CoMgAg2F6 (P21/c) | HSE | computed Eg (direct) 3.26 eV
Bi3TeBr7 (P3m1) | HSE | computed Eg (direct) 3.05 eV | computed SOC-corrected band gap 1.84 eV | computed lowest direct bandgap including spin-orbit interaction 2.13 eV
TaPbRbO4 (P21/m) | HSE | computed Eg (direct) 4.75 eV | computed SOC-corrected band gap 4.57 eV | computed lowest direct bandgap including spin-orbit interaction 4.61 eV
Li2DySbS4 (P2/m) | HSE (remark: 4f levels left out) | computed Eg (direct) 2.43 eV | computed SOC-corrected band gap 1.95 eV | computed lowest direct bandgap including spin-orbit interaction 2.38 eV
C13H7Cl3O2 (P-1) | HSE | computed Eg (direct) 4.32 eV | computed SOC-corrected band gap 4.25 eV
α-RbN3 (I4/mcm) | r²SCAN | computed Eg (direct) 4.70 eV
BiYSr2O6 (R-3) | r²SCAN | computed Eg (direct) 2.99 eV | computed SOC-corrected band gap 2.97 eV
YNd2Na3S6 (C2/m) | HSE (remark: 4f levels left out) | computed Eg (direct) 3.41 eV
PuCrNa2S4 (P2/m) | HSE | computed Eg (direct) 0.96 eV
VSbSe4O12 (P21/c) | HSE | computed Eg (direct) 3.01 eV | computed SOC-corrected band gap 2.86 eV
CsCo(SO4)2 (P-1) | HSE | computed Eg (direct) 2.73 eV
FeAs4 (C2/c) | HSE | computed Eg (direct) 1.53 eV | computed SOC-corrected band gap 1.36 eV
C14H18Cl2N2Pt (P21/c) | HSE | computed Eg (direct) 4.09 eV | computed SOC-corrected band gap 3.85 eV | computed lowest direct bandgap including spin-orbit interaction 3.89 eV
PdLaKO3 (C2/m) | GW (G0W0@r²SCAN) | computed Eg (direct) 2.68 eV | quasiparticle residue at the top of the valence band 0.73 | quasiparticle renormalization factor Z at the CBM 0.75 | computed SOC-corrected band gap 2.24 eV | computed lowest direct bandgap including spin-orbit interaction 2.68 eV
LiBiNiF6 (P42nm) | HSE | computed Eg (direct) 5.83 eV | computed SOC-corrected band gap 5.24 eV
Cs2Mg2SnTe4 (C2/m) | HSE | computed Eg (direct) 1.97 eV | computed SOC-corrected band gap 1.69 eV | computed lowest direct bandgap including spin-orbit interaction 1.92 eV
scheelite NbLaO4 | r²SCAN | computed Eg (direct) 4.76 eV; vs experimental value: NbLaO4 (monoclinic fergusonite, C2/c): band gap 4.35 eV (powder, UV-vis diffuse reflectance)
Rb3Zn2NiF9 (P-3m1) | HSE | computed Eg (direct) 6.36 eV
C17H13ClFNO3 (P-1) | HSE | computed Eg (direct) 2.92 eV | computed SOC-corrected band gap 2.89 eV
PbCo3P4O14 (P21/c) | HSE | computed Eg (direct) 4.80 eV | computed SOC-corrected band gap 4.78 eV
MnZnBaF7 (P21/c) | HSE | computed Eg (direct) 3.63 eV
C12H21NO2 (Cc) | HSE | computed Eg (direct) 7.21 eV | computed SOC-corrected band gap 7.21 eV
CsAu(SeO4)2 (C2/m) | HSE | computed Eg (direct) 3.19 eV | computed SOC-corrected band gap 3.27 eV | computed lowest direct bandgap including spin-orbit interaction 3.27 eV
Li2V2O3(PO4)2 (P21212) | HSE | computed Eg (direct) 3.33 eV | computed SOC-corrected band gap 3.32 eV
Gd2SrO4 (Fd-3m) | HSE | computed Eg (direct) 5.14 eV
LaBa2TlF8 (I-4m2) | HSE | computed Eg (direct) 6.31 eV | computed SOC-corrected band gap 5.96 eV | computed lowest direct bandgap including spin-orbit interaction 6.07 eV
SrBa5O6 (C2/m) | HSE | computed Eg (direct) 3.48 eV | computed SOC-corrected band gap 3.45 eV
GeAs2Se4 (R-3m) | GW (G0W0@r²SCAN) | computed Eg (direct) 0.86 eV | quasiparticle residue at the top of the valence band 0.76 | quasiparticle renormalization factor Z at the CBM 0.77 | computed SOC-corrected band gap 0.74 eV | computed lowest direct bandgap including spin-orbit interaction 0.80 eV
Na3K5Cl8 (R-3m) | r²SCAN+rVV10 | computed Eg (direct) 5.73 eV
Ra2NpCmO6 (C2/m) | r²SCAN | computed Eg (direct) 1.13 eV
YTiO3F (C2/m) | HSE | computed Eg (direct) 5.34 eV | computed SOC-corrected band gap 5.27 eV
UYK2Te4 (P2/m) | r²SCAN+rVV10 | computed Eg (direct) 0.37 eV